| Formula | Symmetry | Case | experiment | Functional | Remark | Result |
|---|---|---|---|---|---|---|
| Ni-Pt-Bi compound NiPtBi₃ | P2₁/m, #11 | -0.75% uniaxial strain along [001] | - | DFT (PBEsol) | - | volume 22.8 Å³/atom |
| Sr3As2 | Fdd2 | - | - | r2SCAN meta-GGA | - | volume 36.9 Å³/atom |
| Ba-Ag-Au-In compound Ba₂AgAuIn | Imm2, #44 | - | - | r2SCAN meta-GGA | - | density of states within about 0.4 eV of the Fermi level 0.577 states/eV per atom; energy relative to the Pmmm order -2.711 meV/atom |
| ordered Ge₂.₅Si₀.₅C₂ | Imm2, #44 | at 9 GPa | - | r2SCAN meta-GGA | - | density of states within about 0.2 eV of the Fermi level 0.161 states/eV per atom |
| Ca4P2BrI | R-3m | - | - | r2SCAN meta-GGA | - | bulk modulus 37 GPa |
| lead sulfide PbS | Cmcm, #63 | - | PbS (Fm-3m): refractive index 4.1 | rev-vdW-DF2 | - | onset of strong absorption (10 per μm) 1.629 eV; reflectance at 589 nm 46.06 %; refractive index at 589 nm 4.918; refractive index at 193 nm 0.860; extinction coefficient at 193 nm 1.915 |
| ordered Ga₀.₅In₀.₅P₀.₅As₀.₅ | Pmm2, #25 | - | - | DFT (PBEsol) | - | volume 24.0 Å³/atom |
| cubic Heusler Ni₂MnGa | - | - | - | WC | - | volume 11.8 Å³/atom |
| WOs3P6Sb2 | Cm | on the lattice of WMo3P6Sb2 | - | OFR2 | - | density of states within about 0.4 eV of the Fermi level 0.467 states/eV per atom |
| HfZrPdS6 | P1 | - | - | r2SCAN+D3(BJ) | - | hole mass (harmonic mean over directions) 0.986 m_e |
| palladium nickel silicide PdNiSi | P4/nmm, #129 | - | - | HSE06 hybrid DFT | - | calculated band gap 0.00 eV |
| Co-Ag-Cu compound Co₂AgCu | Pmma, #51 | - | - | HSE06 hybrid DFT | - | calculated band gap 0.00 eV |
| chromium niobium hafnium nitride Cr₃NbHf₂N₆ | P3m1, #156 | - | - | TM | doubtful: it includes the strain energy of another functional's geometry | formation energy -1.09 eV/atom |
| In5Ga3Se7S | P3m1 | +2.4% biaxial strain in the (0001) plane | - | HSE06+D3 | - | strain normal to the (0001) plane -1.226 % |
| NiCo3Si8 | Cmmm | - | - | TPSS | - | calculated band gap 0.00 eV |
| Zn3Al3Si2TaO14 | P321 | - | - | DFT (PBEsol) | - | electron effective mass 0.42 m_e |
| BiNbO4 | I41/amd | - | - | PET-MAD-S 1.6 (machine-learned potential) | - | lowest optical phonon at the zone centre (negative if imaginary) 25.23 cm⁻¹ |
| SnTeS₄ | P2/m, #10 | +3% shear strain between [100] and [010] | - | DFT-LDA | - | electron effective mass 0.43 m_e |
| Li₂HgGeS₂Se₂ | Fmm2, #42 | +2% biaxial strain in the (001) plane | - | GLLB-SC | doubtful | hole mass (harmonic mean over directions) 0.672 m_e |
| BaAuSeF | P4/nmm, #129 | - | - | HSE06 hybrid DFT | - | calculated band gap 1.45 eV |
| NaAlSiO₄ | I4̄, #82 | - | NaAlSiO4 (P32): volume 13.44 Å³/atom (300 K, diffraction) | rSCAN | - | volume 13.2 Å³/atom |
| V-Co-Ni compound V₄CoNi₄ | I4/mmm, #139 | - | - | DFT (PBEsol) | - | formation energy -0.13 eV/atom |
| Ti-Co-Ir compound Ti₂Co₃Ir | R3̄m, #166 | +2.25% shear strain between [11-20] and [0001] | - | DFT (PBEsol) | - | density of states within about 0.2 eV of the Fermi level 1.375 states/eV per atom; energy relative to the unstrained cell 2.371 meV/atom; shear stress 2.662 GPa |
| calcium nickel oxide CaNiO₂ | Pmmn, #59 | at 2 GPa | - | HSE06 hybrid DFT | - | magnetic moment 0.50 μB/atom |
| Ga₄AsBi₃ | P4̄3m, #215 | - | - | DFT (PBEsol) | - | Poisson's ratio (Hill average) 0.289; longitudinal speed of sound in a polycrystal 3.331 km/s; transverse speed of sound in a polycrystal 1.815 km/s; elastic Debye temperature 195.6 K |
| PdNi6Ge4 | P3m1 | - | - | MACE-MPA-0 (machine-learned potential) | - | lowest optical phonon at the zone centre (negative if imaginary) 40.06 cm⁻¹ |
| Ta-Co-Al compound TaCo₂Al₅ | I4/mmm, #139 | at 3 GPa | - | r2SCAN meta-GGA | - | reflectance at 589 nm 54.01 %; refractive index at 589 nm 3.847; extinction coefficient at 589 nm 3.156; refractive index at 193 nm 1.778; extinction coefficient at 193 nm 2.686 |
| Sr2Pd4ZnPb3 | P-4m2 | - | - | r2SCAN meta-GGA | - | formation energy -0.55 eV/atom |
| hafnium zirconium niobium sulfide HfZr₂NbS₈ | C222, #21 | - | - | PBEsol+SOC | - | density of states within about 0.4 eV of the Fermi level 0.373 states/eV per atom |
| Ti4GaC2Se | P-6m2 | - | - | HSE06 hybrid DFT | without LO-TO splitting | highest zone-center phonon 637 cm-1 |
| magnesium mercury zinc sulfide Mg₂Hg₂Zn₃S₇ | Cm, #8 | - | - | DFT (PBEsol) | - | hole mass (harmonic mean over directions) 0.403 m_e |
| Ir-Sn compound Ir₇Sn | Fm3̄m, #225 | - | - | OFR2 | - | density of states within about 0.2 eV of the Fermi level 0.796 states/eV per atom |